[PET-MAD-S 1.6 (machine-learned potential)] β-GaAlO3: mean atomic volume = 10.0 Å³ per atom
[PET-OMAD-S (machine-learned potential)] Si2Ge2C [Cm, monoclinic]: mean atomic volume = 16.5 Å³ per atom
[revTPSS] cadmoselite (cadmium selenide): mean atomic volume = 29.1 Å³ per atom; vs lab value: volume = 28.05 Å³/atom (diffraction)
[r²SCAN] SnGeC2 [Cm]: mean atomic volume = 13.9 Å³ per atom
[PET-OMat-S (machine-learned potential)] CdHgTe2 [P-4m2]: mean atomic volume = 36.7 Å³ per atom
[PBEsol] sodium selenite (Na2SeO3) [P321, trigonal], +1.5% (0001) biaxial strain: mean atomic volume = 14.6 Å³ per atom; vs lab value: unstrained Na2SeO3 (P21/c): volume = 14.03 Å³/atom (293 K, diffraction)
[PET-MAD-S 1.6 (machine-learned potential)] HfTaNb2N4 [P3m1, trigonal]: mean atomic volume = 11.1 Å³ per atom
[PBE+SOC] TaN [P63mc]: mean atomic volume = 13.1 Å³ per atom; vs lab value: TaN (P6/mmm): volume = 11.28 Å³/atom (diffraction)
[PET-OMat-S (machine-learned potential)] Pb5SnS4Se2 [P1, triclinic], -0.5% (001) biaxial strain: mean atomic volume = 27.5 Å³ per atom
[SevenNet-l3i5 (machine-learned potential)] ScGeSe2I [I-4m2]: mean atomic volume = 31.4 Å³ per atom
[PBE] zinc-blende aluminum arsenide [F-43m, cubic]: mean atomic volume = 23.5 Å³ per atom; vs lab value: volume = 22.67 Å³/atom (diffraction)
[PBEsol] ordered Sn0.75Ge0.25Se [P4/mmm, tetragonal]: mean atomic volume = 25.1 Å³ per atom
[PBEsol] ordered W0.5Mo0.5 [Cmme, orthorhombic], -0.75% (001) biaxial strain: mean atomic volume = 15.4 Å³ per atom
[r²SCAN] Ti2CN [P4/mmm]: mean atomic volume = 9.8 Å³ per atom
[SCAN] platinum (Pt) [Fm-3m, cubic]: mean atomic volume = 14.9 Å³ per atom; vs lab value: volume = 15.08 Å³/atom (diffraction)
[SevenNet-l3i5 (machine-learned potential)] LaPt5 [P6/mmm, hexagonal], +1.5% (0001) biaxial strain: mean atomic volume = 19.5 Å³ per atom; vs lab value: unstrained LaPt5 (P6/mmm): volume = 18.42 Å³/atom (diffraction)
[PBEsol] Mg2AsCl [R3m, rhombohedral], -3% (0001) biaxial strain: mean atomic volume = 25.5 Å³ per atom
[PET-OMat-S+D3(BJ) (machine-learned potential)] YSc2N3 [C2/m, monoclinic]: mean atomic volume = 12.3 Å³ per atom
[SevenNet-l3i5 (machine-learned potential)] RuPtInSb [Cm, monoclinic]: mean atomic volume = 19.6 Å³ per atom
[PBE] Ta2NbAsO10 [Pm, monoclinic], at 5 GPa: mean atomic volume = 13.2 Å³ per atom
[r2SCAN+D3(BJ)] Pt4SSe4Te3 [Cm, monoclinic], +2.4% (001) biaxial strain: mean atomic volume = 23.1 Å³ per atom
[PBEsol] B1 gadolinium mononitride, -1.5% (001) biaxial strain: mean atomic volume = 14.6 Å³ per atom; vs lab value: unstrained GdN (Fm-3m): volume = 15.62 Å³/atom (diffraction)
[PET-MAD-S 1.6 (machine-learned potential)] zinc-blende gallium(III) arsenide [F-43m, cubic], -1.2% (110) biaxial strain: mean atomic volume = 22.4 Å³ per atom; vs lab value: unstrained GaAs (F-43m): volume = 22.59 Å³/atom (diffraction)
[MACE-MPA-0 (machine-learned potential)] In5AlP6 [Cm, monoclinic]: mean atomic volume = 25.6 Å³ per atom
[optB88-vdW] ordered Ge0.625Si0.375 [Cm, monoclinic], +2% (001) biaxial strain: mean atomic volume = 23.2 Å³ per atom
[PBE] NbZrCrN3 [I4mm, tetragonal] (remark: not the ground state): mean atomic volume = 10.9 Å³ per atom
[PBEsol] YNi2Ge2 [I4/mmm]: mean atomic volume = 15.6 Å³ per atom
[EAM (force field)] Zr2Ni [I4/mcm, tetragonal]: mean atomic volume = 17.8 Å³ per atom; vs lab value: volume = 18.47 Å³/atom (diffraction)
[PBE] Mn3Ni3Sn2 [Pm, monoclinic], under uniaxial strain of -1.2% in the [100] direction: mean atomic volume = 14.1 Å³ per atom
[PBE] VMn2As12 [C2/c]: mean atomic volume = 18.1 Å³ per atom
[CHGNet 0.3.0 (machine-learned potential)] rutile titania [P4_2/mnm, tetragonal]: mean atomic volume = 10.7 Å³ per atom; vs lab value: volume = 10.41 Å³/atom (diffraction)
[PET-OMat-S (machine-learned potential)] NbPb2CGe2 [P3m1]: mean atomic volume = 23.6 Å³ per atom